Calculated properties

V2TcO7 (space group Cmmm) | r²SCAN+U | formation energy per atom: -2.14 eV per atom
B2GaO6Y (space group R-3) | r²SCAN | ρ: 4.53 g/cm³ | formation energy with respect to competing phases: 11 meV/atom | cohesive energy (E_coh): 6.49 eV per atom
Fe3O12Ti5 (space group P1) | r²SCAN+U | volume per atom: 10.7 Å^3/atom
B8Fe4Sc (space group Immm) | r²SCAN | formation energy per atom: -0.26 eV per atom
VPS4 (space group C2/m) | r²SCAN+rVV10 | formation energy per atom: -0.67 eV per atom
Al4Os3Ru2Ti (space group R-3m) | r²SCAN | volume per atom: 13.7 Å^3/atom
Sm2MnRu2RhSi4 (space group C222) | r²SCAN | formation energy per atom: -0.94 eV per atom
F11Pb4Sb (space group I4) | r²SCAN | volume per atom: 16.9 Å^3/atom
AgFe4KO8 (space group R3m) | r²SCAN+U | ρ: 4.34 g/cm³ | formation energy with respect to competing phases: 120 meV/atom
CoF4K (space group C2/c) | r²SCAN+U | largest atom-resolved magnetic moment: 3.07 μ_B | magnetisation μ_0M: 0.00 T | min(E_non-FM) − E_FM: -59 meV per magnetic atom
KRb2Te4Tl (space group Pm) | r²SCAN+rVV10 | formation energy per atom: -0.83 eV per atom
yttrium cobaltite (YCoO3) (space group Pnma) | r²SCAN+U | shear elastic modulus: 111 GPa | Young's modulus (Y): 285 GPa
CsCu3S2 (space group P-3m1) | GGA-PBE | ρ: 3.75 g/cm³ | formation energy with respect to competing phases: -64 meV/atom | cohesive energy (E_coh): 3.45 eV per atom
Ti5CrSb2 (space group I4/mcm) | r²SCAN | bulk elastic modulus: 115 GPa
vanadium dioxide (VO2) (space group Pmn2_1) | PBE+U | volume per atom: 10.1 Å^3/atom; vs observed: VO2 (P21/c): volume = 9.84 Å³/atom (diffraction)
LiNi2AlO4 (space group Cmmm) | PBE+U | formation energy per atom: -2.06 eV per atom
double perovskite barium gadolinium tantalate (space group I4/m) | GGA-PBE | magnetic moment: 0.70 μB per atom
As3Pa2 (space group P4/nmm) | r²SCAN | formation energy per atom: -1.10 eV per atom
Cl2HoO2Sc (space group P2_1/m) | r²SCAN+rVV10 | ρ: 5.33 g/cm³
MoSi6Ti2 (space group C222) | r²SCAN | shear elastic modulus: 147 GPa | Young's modulus (Y): 342 GPa
BrMoS (space group F-43m) | r²SCAN | volume per atom: 21.0 Å^3/atom
FeThF6 (space group P-1) | r²SCAN+U | ρ: 5.15 g/cm³ | formation energy with respect to competing phases: 98 meV/atom
LaMnNi4 (space group P6_222) | r²SCAN (remark: the magnetic order is undecided) | magnetic moment: 0.27 μB per atom
ReSi (space group Pm-3m) | r²SCAN | volume per atom: 13.0 Å^3/atom; vs observed: ReSi (P213): volume = 13.61 Å³/atom (diffraction)